Ca<sub>3</sub>Ga<sub>3</sub>Sn<sub>2</sub>VO<sub>14</sub> (P321), in the unit cell of Ca<sub>3</sub>Al<sub>3</sub>Sn<sub>2</sub>VO<sub>14</sub> by DD-r2SCANH → theoretical bandgap energy 3.98 eV
Fe<sub>2</sub>InSi (P4/mmm) by GGA-PBEsol → density of states N(E) averaged over approximately E<sub>F</sub> ± 0.2 eV 0.997 states/eV per atom, ⟨v<sub>F</sub>⟩ 2.423 10⁵ m/s, spin polarisation of the electronic states near the Fermi level -49.50 %, shear modulus (VRH average) 81.35 GPa, VRH-averaged elastic modulus E 207.2 GPa, stiffness matrix element C33 172.8 GPa
Co3Zn2B2 (Cmmm), on the lattice of Co3Al2B2 by GGA-PBEsol → incompressibility 188 GPa
Ga<sub>3</sub>In<sub>4</sub>As<sub>4</sub>Sb<sub>3</sub> (R3m), -1% isotropic strain within the (0001) plane by r2SCAN meta-GGA → total energy per atom referenced to zero strain 2.186 meV per atom, direction-averaged in-plane stress σ<sub>ip</sub> (positive for tension) -1.248 GPa
TiAl3-type VPt<sub>3</sub>, +2.4% isotropic strain within the (001) plane by r2SCAN meta-GGA → net magnetic moment μ 0.26 μ_B/atom; vs expt.: unstrained VPt3 (I4/mmm): saturation moment per atom = 0.025 μB (4.2 K, high-field magnetization to 150 kOe)
MoIrNi (P2<sub>1</sub>/m) by MACE-MPA-0 (machine-learned potential) → enthalpy of formation -0.20 eV/atom
VFeIrNi (Pmmm) by HLE17 (remark: doubtful) → density of states N(E) averaged over approximately E<sub>F</sub> ± 0.2 eV 0.665 states/eV per atom, ⟨v<sub>F</sub>⟩ 3.922 10⁵ m/s, spin polarisation of the electronic states near the Fermi level -54.38 %, maximum local spin moment 2.854 μ_B
CaPb<sub>3</sub> (Pm-3m), -1% isotropic strain within the (001) plane by GGA-PBEsol → total energy per atom referenced to zero strain 0.922 meV per atom, direction-averaged in-plane stress σ<sub>ip</sub> (positive for tension) -0.492 GPa